compound; symmetry; system; experiment; theory; remark; result
Ti2Al2O7; C2/m; -; -; DFT (r2SCAN); -; volume 10.4 Å³/atom
PbPd8Rh; Amm2; -; -; DFT (PBE); -; volume 16.0 Å³/atom
Mg6SiSb2Te; P2_1; -; -; DFT (PBE); -; net magnetic moment 0.00 μB/atom
D023 Al3Zr; -; -; formation enthalpy = -206.4 kJ/mol (D023 tetragonal (tI16), 298 K, solution calorimetry in liquid Al); DFT (r2SCAN); -; formation energy -0.53 eV/atom
Mn2BiNaO6; Ima2; -; -; DFT (PBE); -; volume 12.0 Å³/atom
RbI2Cl; P4/mmm; -; -; rev-vdW-DF2; -; volume 46.1 Å³/atom
defect chalcopyrite Ga2CdSe4; I-4; -; -; DD-RSH-CAM with spin-orbit coupling; -; calculated excess of the least direct gap over the band gap by DD-RSH-CAM 0.00 eV
YBO3; Cm; spin-restricted; -; DFT (r2SCAN); -; "density 4.56 g/cm³; cohesive energy 7.06 eV/atom"
SbCl5; P63/mmc; -; -; optB86b-vdW; -; "density 2.66 g/cm³; energy above competing phases 34 meV/atom"
InEu2; Pnma; -; -; DFT (PBE); -; formation energy -0.39 eV/atom
orthorhombic perovskite ScTmO3; -; -; -; DFT (PBE); 4f levels left out; calculated band gap 4.59 eV
CuLi3KBr5; P2_1; -; -; r2SCAN+rVV10; -; formation energy -1.46 eV/atom
Ta2BeO4; Pmn2_1; spin-restricted; -; DFT (r2SCAN); -; volume 10.4 Å³/atom
VPuO4; I4_1/a; -; -; r2SCAN+U; -; formation energy -3.03 eV/atom
Se4O8; I-4; -; Se4O8 (P42/mbc): volume = 14.65 Å³/atom (173 K, diffraction); r2SCAN+D4; -; volume 20.6 Å³/atom
HfAs2; Pnma; -; -; DFT (r2SCAN); -; calculated band gap 0.00 eV
alpha-TiNI; -; -; -; hybrid DFT (HSE06); -; calculated band gap 0.43 eV
Cs3PtF; R-3c; -; -; r2SCAN+rVV10; -; formation energy -1.21 eV/atom
TlAlO2; Fd-3m; -; -; DFT (PBE); -; formation energy -2.06 eV/atom
OH2Br2; P2_1; -; -; optB86b-vdW; -; formation energy -0.58 eV/atom
InBaLiSb2; I-4m2; -; -; hybrid DFT (HSE06); -; calculated least direct gap 0.60 eV
TaCsS3; P2_12_12_1; -; -; DFT (PBEsol); -; formation energy -1.18 eV/atom
Pb2Mn3O8; C2/m; -; -; r2SCAN+U; -; volume 13.3 Å³/atom
FeBaF5; Cm; -; FeBaF5 (phase not stated): density = 4.52 g/cm³ (tetragonal, calculated from X-ray cell, X-ray density); DFT (r2SCAN); -; "density 4.64 g/cm³; cohesive energy 4.85 eV/atom"
La2HfO4Cl2; I4/mmm; -; -; hybrid DFT (HSE06); -; formation energy -3.29 eV/atom
CaLi2Ge; Fm-3m; -; -; DFT (PBE); -; formation energy -0.43 eV/atom
KSiBO4; I-4; -; -; DFT (r2SCAN); -; net magnetic moment 0.00 μB/atom
MnW8Nb; R3m; -; -; DFT (r2SCAN); -; "shear modulus 121 GPa; Young's modulus 317 GPa"
LaHBr2; P6_3/mmc; -; -; rev-vdW-DF2; -; "density 4.93 g/cm³; energy above competing phases -42 meV/atom"
AgLi3KBr5; P2_1; -; -; a learned potential, harmonic, on a structure that the potential relaxed and DFT didn't; -; "lowest optical phonon at Γ (negative if imaginary) by a learned potential 22 cm⁻¹; highest phonon at Γ without the LO shift by a learned potential 360 cm⁻¹; lowest phonon among the waves that double the cell (negative if imaginary) by a learned potential -7 cm⁻¹; top of the phonon spectrum by a learned potential 375 cm⁻¹"
Sb2Te2Se; R3m; gap: HSE06, wavelength: 589, thickness: 500; -; an independent-particle absorption spectrum (r2SCAN+D4, shifted to HSE06's gap); -; "calculated height of the onset of absorption above the band gap 0.00 eV; spread of the onset of absorption between polarisations 0.01 eV; absorption coefficient at 589 nm 92.54 per μm; limiting solar efficiency of a film 500 nm thick 5.2 %"
CuBr2Cl4; C2/m; -; -; DFT (PBE); -; "largest atomic moment 0.45 μB; magnetisation 0.00 T; lead of parallel spins over the best other order -8 meV per magnetic atom"